Simulation summary

## yttrium orthoferrite (P63/mmc)
HSE results
calculated E_g: 3.09 eV
experimental value: YFeO3 (Pnma): band gap 2.6 eV (n-type)

## K2LaNpTe4 (P2/m)
HSE results
calculated E_g: 1.58 eV

## CeNa3Te6Th2 (C2/m)
HSE results
calculated E_g: 0.00 eV

## C8H13ClN4O3 (C2)
r2SCAN+rVV10 results
calculated E_g: 4.68 eV

## Ga2PdZr (P4/mmm)
r²SCAN results
calculated E_g: 0.00 eV

## CrK4O4 (P-1)
HSE results
calculated E_g: 3.02 eV

## K3AgSn3Se8 (P4/nbm)
HSE results
calculated E_g: 2.04 eV
experimental value: band gap 1.8 eV

## C4H12O10Sr (P-1)
r2SCAN+rVV10 results
calculated E_g: 4.84 eV

## F6InLiTl2 (Fm-3m)
HSE results
calculated E_g: 5.14 eV

## Na3HoEr2Te6 (C2/m)
HSE results
remark: 4f levels left out
calculated E_g: 1.81 eV

## Ag2IrMg3 (Cmmm)
r²SCAN results
calculated E_g: 0.00 eV

## Ge2In2Sr (P-3m1)
HSE results
calculated E_g: 0.00 eV

## As2Na2V (Ibam)
HSE results
calculated E_g: 0.97 eV

## Rb2MnBr3Cl (Ama2)
HSE results
calculated E_g: 4.87 eV

## LiNa2O4U (I4/mmm)
HSE results
calculated E_g: 3.66 eV

## HgLiNaSe2 (C2/m)
HSE results
calculated E_g: 1.47 eV